Computed values

Experiment gives Cu (Fm-3m) a volume of 11.83 Å³/atom (diffraction). With PBEsol, we obtain for Cu (No. 225) a volume of 11.3 Å³/atom.
With rev-vdW-DF2, we obtain for In2SbF (P-6m2) (at 1 GPa) (remark: doubtful) a density of states within about 0.2 eV of the Fermi level of 0.411 states/eV per atom.
Calculations on GeC (No. 187) with rev-vdW-DF2 yield a density of 4.444 g/cm³, a mean distance to the nearest neighbour of 1.867 Å, a lattice constant a of 3.234 Å, a lattice constant c of 6.983 Å and a mean distance from the Ge site to its 3 nearest neighbours of 1.867 Å.
Calculations on LiGe₃P₃ (No. 26) with LDA yield a calculated smallest direct gap of 1.007 eV.
With r2SCAN, we obtain for PbAg₂GeTe₄ (No. 40) a volume of 31.7 Å³/atom.
Calculations on skutterudite Os₄LaP₁₂ with SCAN (remark: doubtful) yield a density of states within about 0.4 eV of the Fermi level of 0.221 states/eV per atom.
With PBE+U, we obtain for Ga₉Ni₂GdHo₂ (No. 71) a volume of 17.8 Å³/atom.
Calculations on HfZr3Au6In6 (I-42m) (-2.4% biaxial strain in the (001) plane) with PBE (remark: doubtful) yield an energy relative to the unstrained cell of 11.34 meV/atom.
With PBE, we obtain for Al₂InP₃ (No. 25) (-3.6% biaxial strain in the (010) plane, other dimensions held) (remark: without LO-TO splitting) a highest zone-center phonon frequency of 470 cm-1.
With PBE+D3(BJ), we obtain for Bi₂OSeTe (No. 160) a mean electron effective mass of 0.21 m_e.
Calculations on GaN (No. 194) with PBE yield an energy relative to the wurtzite structure of 609.8 meV/atom.
With PBE, we obtain for Hf₂Zr₃O₁₀ (No. 139) (at 1.5 GPa) a lattice constant a of 3.599 Å, a lattice constant c of 25.45 Å, a density of 7.968 g/cm³, a mean distance to the nearest neighbour of 2.200 Å and a mean distance from the Hf site to its 8 nearest neighbours of 2.197 Å.
With WC, we obtain for Sn₂ZrAg₂Sr (No. 160) (+0.8% biaxial strain in the (0001) plane) a density of states within about 0.2 eV of the Fermi level of 0.195 states/eV per atom.
Calculations on Co₄MoTa (No. 216) with EAM (force field) yield a volume of 13.0 Å³/atom.
With WC, we obtain for Zn₄AgNi₃ (No. 65) a density of states within about 0.2 eV of the Fermi level of 0.384 states/eV per atom.
Calculations on NiPtFeMn (No. 47) with PBE (remark: not the ground state; doubtful: it includes the strain energy of another functional's geometry) yield a formation energy of -0.09 eV/atom.